Within GLLB-SC, beta-MgMoO4 (C2/m) (+4.5% uniaxial strain along [100]) is found to have a calculated E_g^dir of 6.008 eV. Experimentally, MgMoO4 (C2/m) has an optical gap of 4.97 eV (the energy at which the edge's Urbach tails converge, from 100 to 500 K, by optical absorption, on a single crystal). Within hybrid DFT (HSE06), Cd2GeSiN4 (I-42m) (+3% biaxial strain in the (001) plane) is found to have a calculated E_g^dir of 1.676 eV. In8P7Sb (P-4m2) was studied in DFT (r2SCAN), where its calculated E_g^dir equals 0.676 eV. TiSiC2 (R3m) was studied in DFT (PBEsol), where its calculated E_g^dir equals 1.357 eV. Within GW (G₀W₀@r2SCAN), Zr2Cu4Te5S (Cm) (+4.5% biaxial strain in the (001) plane, other dimensions held) is found to have a calculated E_g^dir of 0.963 eV. Within hybrid DFT (HSE06), the calcium magnesium selenide Ca4MgSe5 (R-3m) is found to have a calculated E_g^dir of 3.768 eV. Within HSE06+D3(BJ), C5H5I3GaN (P21/c) is found to have a calculated E_g^dir of 4.019 eV and a m_h* (harmonic average over directions) of 3.024 m_e. Within revTPSS, ZrHf2GeO8 (I-42m) is found to have a calculated E_g^dir of 4.492 eV. Within r2SCAN+D4, C10H6F2N4 (P-1) is found to have a calculated E_g^dir of 1.760 eV. Sr2HfPtO6 (Fm-3m) (at 2.5 GPa) was studied in hybrid DFT (HSE06), where its calculated E_g^dir equals 3.806 eV and its median optical excitation energy equals 9.251 eV. the indium gallium aluminum arsenide In2Ga3Al3As8 (P3m1) was studied in hybrid DFT (HSE06), where its calculated E_g^dir equals 1.173 eV and its m_h* (harmonic average over directions) equals 0.216 m_e. Within HSEsol, NaKPH (P3m1) (+3% uniaxial strain along [11-20], other dimensions held) is found to have a calculated E_g^dir of 1.950 eV and a m_h* (harmonic average over directions) of 0.966 m_e. In5As3S3 (Pmm2) (+2.4% biaxial strain in the (010) plane) was studied in PBE0, where its calculated E_g^dir equals 1.590 eV. Zn3Pb3S2Se4 (Cm) was studied in DFT (r2SCAN), where its calculated E_g^dir equals 1.452 eV. BeNaKGeCl6 (R3) (-2% biaxial strain in the (0001) plane) was studied in hybrid DFT (HSE06), where its calculated E_g^dir equals 5.435 eV, its energy relative to the unstrained structure equals 1.409 meV per atom and its mean biaxial stress (tension positive) equals -0.349 GPa. Within evGW@r2SCAN, AsF3 (Ama2) is found to have a calculated E_g^dir of 10.57 eV and a median optical excitation energy of 15.00 eV. Within M06-SX, Sr2BaPBi (P4/mmm) (remark: doubtful: the gap is so narrow that the bands may be crossed or inverted) is found to have a calculated E_g^dir of 0.135 eV. Within PBE0, C6H18Si2Te (C2/c) is found to have a calculated E_g^dir of 5.807 eV. Na2ZrSO6 (R-3) was studied in HSEsol, where its calculated E_g^dir equals 4.530 eV. Within RS-DDH, C6H7N3O3 (P21/c) is found to have a calculated E_g^dir of 5.800 eV. Within HSE06@PBE, a 2D sheet of MoWS3Te (+3.2% biaxial strain in its plane) is found to have a calculated E_g^dir of 1.575 eV. Within HSEsol, the rubidium silver zirconium selenide Rb2Ag2ZrSe4 (C222) (at 2 GPa) is found to have a calculated E_g^dir of 2.816 eV and a median optical excitation energy of 6.055 eV. Cd2Mg6S5Te3 (P3m1) (+1% biaxial strain in the (0001) plane) was studied in B3LYP, where its calculated E_g^dir equals 1.800 eV. InScY2Na4S8 (C2/m) (+3% biaxial strain in the (100) plane, other dimensions held) was studied in rVV10, where its calculated E_g^dir equals 1.050 eV. Within hybrid DFT (HSE06), ZnHg2SeTe2 (P3m1) (at 4 GPa) is found to have a calculated E_g^dir of 0.253 eV. BiAsSb2S3Te3 (Pm) (on the lattice of ScBiSb2S3Te3) was studied in HSE06+D3(BJ), where its calculated E_g^dir equals 0.276 eV and its median optical excitation energy equals 2.503 eV. B4As3P (P-43m) was studied in hybrid DFT (HSE06), where its calculated E_g^dir equals 2.130 eV. KC2N2I (C2/m) (-1% uniaxial strain along [010]) was studied in DD-RSH-CAM, where its calculated E_g^dir equals 8.045 eV. Within AM05, Ge3Si3N8 (R3) (+1.5% biaxial strain in the (0001) plane) is found to have a calculated E_g^dir of 2.828 eV. C2H6Hg2O6S2 (C2/c) (at 4.5 GPa) was studied in rVV10, where its calculated E_g^dir equals 2.591 eV. Within HSEsol, TlHBr2 (I4/mcm) (+4.5% shear strain between [110] and [001]) is found to have a calculated E_g^dir of 3.309 eV and a m_h* (harmonic average over directions) of 0.599 m_e. Within SCAN, silver aluminum sulfide (R3m) is found to have a calculated E_g^dir of 2.245 eV. In the lab, AgAlS2 (chalcopyrite, I-42d) shows a band gap of 3.13 eV.